Task: estimate the MACE-MPA-0 (machine-learned potential) result for Cu2GaAlO4 (copper gallium aluminum oxide) (space group C2/m).
Answer: Hill shear modulus 62.91 GPa, Young's modulus (Voigt–Reuss–Hill average) 165.3 GPa, Poisson's ratio νH in the Hill approximation 0.314, longitudinal sound velocity vl (polycrystalline) 6.505 km s⁻¹, vt (polycrystal) 3.387 km s⁻¹ and θD from the mean sound velocity 509.0 K

Q: What does PET-MAD-S 1.6 (machine-learned potential) give for K2LiAs (potassium lithium arsenide) (space group P63/mmc)?
A: The Hill shear modulus is 10.77 GPa, the Young's modulus (Voigt–Reuss–Hill average) is 26.44 GPa, the C11 is 35.31 GPa, the C12 is 14.87 GPa, the C13 is 9.52 GPa and the C33 is 17.82 GPa.

Q: What does SevenNet-l3i5 (machine-learned potential) give for ScAl3O6 (scandium aluminum oxide) (space group R-3)?
A: The Hill shear modulus is 106.2 GPa, the Young's modulus (Voigt–Reuss–Hill average) is 265.2 GPa, the C11 is 391.6 GPa, the C12 is 127.2 GPa, the C13 is 66.91 GPa and the C33 is 303.0 GPa.

Q: What does DFT-PBEsol give for Al2NP (space group P3m1)?
A: The Hill shear modulus is 55.95 GPa, the Young's modulus (Voigt–Reuss–Hill average) is 144.8 GPa, the C11 is 187.0 GPa, the C12 is 78.79 GPa, the C13 is 69.64 GPa and the C33 is 248.4 GPa.

Q: What does EAM (force field) give for TiMoCoAl intermetallic (space group F-43m)?
A: The Hill shear modulus is 27.39 GPa, the Young's modulus (Voigt–Reuss–Hill average) is 76.23 GPa, the C11 is 128.7 GPa, the C12 is 111.1 GPa, the C44 is 55.73 GPa and the Poisson's ratio νH in the Hill approximation is 0.391.

Task: estimate the DFT-PBE result for YIn2N3 (yttrium indium nitride) (space group Immm) (on the lattice of YSc2N3).
Answer: Hill shear modulus 112.5 GPa and Young's modulus (Voigt–Reuss–Hill average) 287.9 GPa

Task: estimate the PET-OMAD-S (machine-learned potential) result for In3P2Sb (space group P3m1).
Answer: Hill shear modulus 24.25 GPa, Young's modulus (Voigt–Reuss–Hill average) 63.21 GPa, C11 86.93 GPa, C12 37.50 GPa, C13 32.14 GPa and C33 106.1 GPa

Task: estimate the r²SCAN+rVV10 result for MgCdHgSe3 (space group P3m1).
Answer: Hill shear modulus 14.49 GPa, Young's modulus (Voigt–Reuss–Hill average) 39.79 GPa, C11 77.32 GPa, C12 42.91 GPa and C13 37.33 GPa

Task: estimate the PET-OMat-S (machine-learned potential) result for CsCl-type LaMg.
Answer: Hill shear modulus 14.84 GPa, Young's modulus (Voigt–Reuss–Hill average) 38.63 GPa, C11 38.18 GPa, C12 29.63 GPa, C44 31.80 GPa and Poisson's ratio νH in the Hill approximation 0.302

Task: estimate the Stillinger-Weber (force field) result for HgZn3Te4 (mercury zinc telluride) (space group Cm).
Answer: Hill shear modulus 19.81 GPa, Young's modulus (Voigt–Reuss–Hill average) 52.81 GPa, Poisson's ratio νH in the Hill approximation 0.333, longitudinal sound velocity vl (polycrystalline) 3.527 km s⁻¹, vt (polycrystal) 1.765 km s⁻¹ and θD from the mean sound velocity 190.6 K

Q: What does DFT (r2SCAN) give for HfO2 (space group P42/nmc)?
A: The Hill shear modulus is 64.39 GPa, the Young's modulus (Voigt–Reuss–Hill average) is 174.7 GPa, the relative total energy (Pca21 phase taken as zero) is 27.37 meV/atom and the Poisson's ratio νH in the Hill approximation is 0.357.
In the lab, HfO2 (P21/c) shows a shear modulus of 109.2 GPa (powder, sonic resonance at room temperature). In the lab, HfO2 (phase not stated) shows a Young's modulus of 220 GPa and a Poisson's ratio of 0.2.

Q: What does EAM (force field) give for CoPtPdNi intermetallic (space group Cmmm)?
A: The Hill shear modulus is 54.06 GPa and the Young's modulus (Voigt–Reuss–Hill average) is 149.3 GPa.

Task: estimate the MACE-MPA-0 (machine-learned potential) result for Ta2WCo9 (space group R3m).
Answer: Hill shear modulus 114.1 GPa, Young's modulus (Voigt–Reuss–Hill average) 295.9 GPa, C11 414.8 GPa, C12 174.2 GPa, C13 145.7 GPa and C33 422.4 GPa

Q: What does CHGNet 0.3.0 (machine-learned potential) give for Co3TeO6 (space group R-3) (remark: doubtful: it relaxed to a cell whose proportions differ from the given one's by over 8%)?
A: The Hill shear modulus is 17.43 GPa, the Young's modulus (Voigt–Reuss–Hill average) is 48.43 GPa, the C11 is 104.8 GPa, the C12 is 62.71 GPa, the C13 is 55.22 GPa and the C33 is 99.25 GPa.

Q: What does SevenNet-0 (machine-learned potential) give for Na6PBi (space group P-6m2)?
A: The Hill shear modulus is 6.57 GPa, the Young's modulus (Voigt–Reuss–Hill average) is 17.61 GPa, the C11 is 27.35 GPa, the C12 is 19.86 GPa, the C13 is 8.48 GPa and the C33 is 37.31 GPa.

Q: What does GFN1-xTB (tight binding) give for GaAs (gallium arsenide) (space group P63/mmc)?
A: The Hill shear modulus is 15.26 GPa, the Young's modulus (Voigt–Reuss–Hill average) is 42.47 GPa, the energy relative to zinc blende is 255.2 meV/atom, the Poisson's ratio νH in the Hill approximation is 0.392, the longitudinal sound velocity vl (polycrystalline) is 3.756 km s⁻¹ and the vt (polycrystal) is 1.586 km s⁻¹.
Experiment gives GaAs (F-43m) a shear modulus of 46.6 GPa, a Young's modulus of 118 GPa, a Poisson's ratio of 0.24, a longitudinal speed of sound of 5.15 km/s (acoustic velocity for backward Brillouin scattering) and a transverse speed of sound of 3.35 km/s (300 K).

Task: estimate the SevenNet-l3i5 (machine-learned potential) result for K5AgSe3 (space group P-62m).
Answer: Hill shear modulus 5.18 GPa, Young's modulus (Voigt–Reuss–Hill average) 14.30 GPa, C11 36.22 GPa, C12 26.73 GPa, C13 3.27 GPa and C33 43.05 GPa

Task: estimate the DFT-PBE result for K2TaSbO6 (space group Fm-3m).
Answer: Hill shear modulus 117.8 GPa, Young's modulus (Voigt–Reuss–Hill average) 286.7 GPa, Poisson's ratio νH in the Hill approximation 0.217, longitudinal sound velocity vl (polycrystalline) 7.313 km s⁻¹ and vt (polycrystal) 4.396 km s⁻¹

Task: estimate the SevenNet-0 (machine-learned potential) result for CsCl-type RhIn.
Answer: Hill shear modulus 38.31 GPa, Young's modulus (Voigt–Reuss–Hill average) 106.3 GPa, C11 185.6 GPa, C12 143.8 GPa, C44 57.39 GPa and Poisson's ratio νH in the Hill approximation 0.388

Task: estimate the DFT-PBEsol result for Hg2SSe (space group R3m).
Answer: Hill shear modulus 14.80 GPa, Young's modulus (Voigt–Reuss–Hill average) 40.75 GPa, C11 80.39 GPa, C12 44.42 GPa, C13 39.95 GPa and C33 87.39 GPa

Q: What does DFT-PBE give for Cd5HgSe2Te4 (space group P3m1) (remark: doubtful)?
A: The Hill shear modulus is 11.18 GPa, the Young's modulus (Voigt–Reuss–Hill average) is 30.49 GPa, the C11 is 51.79 GPa, the C12 is 34.67 GPa, the C13 is 24.72 GPa and the C33 is 64.63 GPa.

Task: estimate the DFT-PBEsol result for trigonal Te.
Answer: Hill shear modulus 23.48 GPa, Young's modulus (Voigt–Reuss–Hill average) 58.03 GPa, C11 53.89 GPa, C12 13.13 GPa, C13 33.77 GPa and C33 88.43 GPa
When it is measured, the shear modulus is 16 GPa (trigonal), the Young's modulus is 41 GPa, the C11 is 32.8 GPa (trigonal, adiabatic), the C12 is 9 GPa (single crystal, 293 K, ultrasonic), the C13 is 25 GPa (trigonal, adiabatic) and the C33 is 71.7 GPa (trigonal, single crystal, 298 K).

Q: What does EAM (force field) give for CoAl4 intermetallic (space group R-3m) (remark: doubtful: it relaxed to a cell whose proportions differ from the given one's by over 8%)?
A: The Hill shear modulus is 35.12 GPa, the Young's modulus (Voigt–Reuss–Hill average) is 91.76 GPa, the C11 is 152.6 GPa, the C12 is 68.31 GPa, the C13 is 51.88 GPa and the C33 is 92.04 GPa.

Task: estimate the PET-OMat-S (machine-learned potential) result for AuCuV2Te4 (gold copper vanadium telluride) (space group P-6m2).
Answer: Hill shear modulus 7.37 GPa, Young's modulus (Voigt–Reuss–Hill average) 20.94 GPa, C11 35.08 GPa, C12 32.43 GPa, C13 44.36 GPa and C33 180.0 GPa

Task: estimate the GFN1-xTB (tight binding) result for SiGe (space group P63/mmc).
Answer: Hill shear modulus 37.57 GPa, Young's modulus (Voigt–Reuss–Hill average) 96.81 GPa, C11 132.9 GPa, C12 52.99 GPa, C13 43.43 GPa and C33 140.9 GPa

Task: estimate the RPBE result for Pb2CdS3 (space group P-3m1).
Answer: Hill shear modulus 23.36 GPa, Young's modulus (Voigt–Reuss–Hill average) 61.26 GPa, C11 80.75 GPa, C12 41.05 GPa and C13 39.59 GPa

Q: What does DFT-PBE give for InGaSe3 (indium gallium selenide) (space group R-3)?
A: The Hill shear modulus is 15.75 GPa, the Young's modulus (Voigt–Reuss–Hill average) is 43.40 GPa, the C11 is 92.10 GPa, the C12 is 56.62 GPa, the C13 is 36.19 GPa and the C33 is 92.26 GPa.

Q: What does EAM (force field) give for Co2Ag3 intermetallic (space group R-3m)?
A: The Hill shear modulus is 49.20 GPa, the Young's modulus (Voigt–Reuss–Hill average) is 132.4 GPa, the C11 is 224.2 GPa, the C12 is 109.2 GPa, the C13 is 95.46 GPa and the C33 is 234.4 GPa.

Task: estimate the PET-OMat-S (machine-learned potential) result for Zr4VN5 (zirconium vanadium nitride) (space group R-3m).
Answer: Hill shear modulus 128.2 GPa, Young's modulus (Voigt–Reuss–Hill average) 326.0 GPa, C11 389.9 GPa, C12 145.2 GPa, C13 171.7 GPa and C33 384.1 GPa

Task: estimate the PET-OMAD-S+D3(BJ) (machine-learned potential) result for ScInAl2N4 (scandium indium aluminum nitride) (space group P-42m).
Answer: Hill shear modulus 70.85 GPa, Young's modulus (Voigt–Reuss–Hill average) 186.8 GPa, C11 226.5 GPa, C12 139.0 GPa, C13 140.1 GPa and C33 253.0 GPa

Task: estimate the PET-OMat-S (machine-learned potential) result for SnGe (space group F-43m).
Answer: Hill shear modulus 27.00 GPa, Young's modulus (Voigt–Reuss–Hill average) 67.06 GPa, C11 67.46 GPa, C12 31.24 GPa and C44 35.28 GPa

Task: estimate the DFT-PBEsol result for B2AlP3 (space group Imm2).
Answer: Hill shear modulus 92.58 GPa, Young's modulus (Voigt–Reuss–Hill average) 224.8 GPa, Poisson's ratio νH in the Hill approximation 0.214, empirically estimated Vickers hardness 13.98 GPa and longitudinal sound velocity vl (polycrystalline) 9.589 km s⁻¹